Formula  Space group  System  Functional  Remark  Result  expt.
UWO5  P2221  -  r2SCAN+U  the magnetic order is undecided  magnetization M 0.07 μB/atom  -
Rb$_5$Mn$_6$Sb$_4$As$_2$  I4/mmm, No. 139  -  PBE  -  ΔE$_f$ -0.20 eV per atom  -
YNiPt$_2$  R$\bar{3}$m, No. 166  -  r2SCAN  -  ρ 13.14 g/cc; energy relative to competing phases 42 meV atom⁻¹; cohesive energy of the solid 5.90 eV per atom; total density of states (TDOS) at E$_F$ 0.65 per eV per atom  -
Mg2SeS  I-42d  -  PBE  -  magnetization M 0.00 μB/atom  -
CsRbSc$_2$Cl$_6$  P6$_3$/mmc, No. 194  -  r2SCAN+rVV10  -  ρ 3.20 g/cc; energy relative to competing phases 28 meV atom⁻¹; cohesive energy of the solid 4.12 eV per atom  -
YBS3  Pna21  -  HSE06  -  theoretical E$_{gap}$ 3.29 eV  -
Li$_5$CaMgBi$_3$  Cm, No. 8  -  HSE06  -  cell volume per atom 24.6 Å³ per atom  -
LiPtGa$_2$  Fm$\bar{3}$m, No. 225  -  PBE  -  cell volume per atom 14.7 Å³ per atom  volume = 13.87 Å³/atom (diffraction)
KMnGa2As  P4/nmm  -  r2SCAN  -  ΔE$_f$ -0.40 eV per atom  -
Mn$_4$FeCo$_3$  P4/nmm, No. 129  -  r2SCAN  -  magnetization M 0.00 μB/atom  -
Ra$_2$AcBiO$_6$  P2$_1$, No. 4  -  r2SCAN  -  ΔE$_f$ -2.42 eV per atom  -
CoTeO$_4$  P2$_1$/c, No. 14  -  a Pourbaix diagram (r2SCAN+U, with tabulated energies of ions and oxides)  -  highest atomic fraction in aqueous or gaseous species (excluding O and H atoms) at pH 0 over the potential range 1.23 to 1.8 V 100 %; V(O-containing solid products)/V(parent) at maximum ΔG$_{pbx}$ over 1.23 to 1.8 V, pH 0 0.0; worst-case Pourbaix instability (pH = 0, E = 1.23 to 1.8 V) 0.09 eV per atom  -
AcAlF6  R-3  -  HSE06  -  theoretical E$_{gap}$ 10.25 eV  -
Cs$_4$BiCl  I4$_1$/a, No. 88  -  PBE  -  ρ 3.42 g/cc; energy relative to competing phases 44 meV atom⁻¹; cohesive energy of the solid 2.00 eV per atom; total density of states (TDOS) at E$_F$ 0.04 per eV per atom  -
HgTeI  P2$_1$/c, No. 14  -  r2SCAN+rVV10  -  ΔE$_f$ -0.16 eV per atom  -
Lu$_2$S$_3$  Pnma, No. 62  -  HSE06  -  cell volume per atom 20.5 Å³ per atom  -
LiCoSeCl  P4/nmm  -  r2SCAN+rVV10  -  ΔE$_f$ -1.12 eV per atom  -
Cr$_2$RuO$_6$  Cmmm, No. 65  -  PBE  -  ΔE$_f$ -1.59 eV per atom  -
RbBaAlF$_6$  P6$_3$mc, No. 186  -  DD-r2SCANH with spin-orbit coupling  -  theoretical E$_{gap}$ 13.58 eV  -
RbKAu$_2$Te$_2$  Amm2, No. 38  -  HSE06 with spin-orbit coupling  -  minimum direct gap minus fundamental gap from HSE06 with spin-orbit coupling 0.35 eV; SOC-induced band gap narrowing (HSE06) 0.13 eV  -
TlCu$_2$O$_2$  Imma, No. 74  -  r2SCAN  -  largest atomic magnetic moment 0.58 Bohr magnetons; net magnetization 0.00 T; lowest energy among non-FM spin configurations, referenced to FM -6 meV per magnetic atom  -
BiMnO$_2$Br  P4mm, No. 99  -  r2SCAN+rVV10  -  largest atomic magnetic moment 4.05 Bohr magnetons; net magnetization 0.00 T; lowest energy among non-FM spin configurations, referenced to FM -63 meV per magnetic atom  -
Ti3Pt4Sb4  I-42m  -  r2SCAN  -  ρ 9.98 g/cc; energy relative to competing phases -139 meV atom⁻¹; cohesive energy of the solid 5.14 eV per atom  -
KPbFe$_2$O$_3$F$_3$  Pc, No. 7  transition: Néel  r2SCAN+U fit to orders, Monte Carlo  -  T_N (fit to magnetic configurations) 601 K  -
Li$_2$Mo$_2$O$_7$  C2, No. 5  -  r2SCAN  -  ΔE$_f$ -2.19 eV per atom  -
K$_3$Nb$_5$O$_{10}$  Amm2, No. 38  -  PBEsol  -  ΔE$_f$ -2.45 eV per atom  -
Pt$_5$InP  P4/mmm, No. 123  -  r2SCAN  -  ΔE$_f$ -0.51 eV per atom  -
TlInO2F2  F222  -  r2SCAN  -  ΔE$_f$ -1.84 eV per atom  -
Li$_5$Mg$_2$Ge  P4/mmm, No. 123  -  HSE06  -  ρ 1.85 g/cc  -
CoNiAs  P4/nmm, No. 129  nonmagnetic calculation  r2SCAN  -  incompressibility 197 GPa  -
GaRuO$_4$  P2$_1$/c, No. 14  -  r2SCAN  -  ρ 6.29 g/cc; energy relative to competing phases 5 meV atom⁻¹; cohesive energy of the solid 4.88 eV per atom  -
BeMn(OH)$_4$  P2$_1$, No. 4  -  PBE  -  ΔE$_f$ -1.41 eV per atom  -